DFT results

Crystal; Symmetry; System; Method; Result; measured
ScRhPdCd; F-43m; on the lattice of ScRhNiCd; DFT (LDA); "density of states within about 0.2 eV of the Fermi level 0.516 states/eV per atom; mean Fermi velocity 3.772 10⁵ m/s"; -
Ta4SiC; P2/m; -; DFT-PBEsol; "density of states within about 0.4 eV of the Fermi level 0.448 states/eV per atom; highest zone-centre vibration of the computed cell 614.4 cm⁻¹; energy of mixing from Ta2C and Ta2Si in the P-3m1 structure 186.1 meV/atom"; -
In2Ga5P4As3; Cm; -; HSEsol; electron effective mass 0.09 electron masses; -
HfTaSi2C4; No. 156; -; DFT-PBEsol; lowest optical phonon at the zone centre (negative if imaginary) 51.02 cm⁻¹; -
Bi2OS2; C2/m; -; HSE06+D3(BJ); lowest optical phonon at the zone centre (negative if imaginary) 37.17 cm⁻¹; -
wurtzite BP; -; -1.6% [11-20] uniaxial strain; CAM-B3LYP; "calculated smallest direct gap 6.492 eV; energy relative to the unstrained cell 4.390 meV/atom; uniaxial stress, positive in tension -7.318 GPa"; BP (F-43m): smallest direct gap 4.25 eV (film, photo- and electroreflectance)
Ti2SiN; No. 194; -; DFT (LDA); volume 12 Å³ per atom; -
tetragonal LaVO4; I41/amd; -; DFT (LDA); formation energy -3.3 eV per atom; -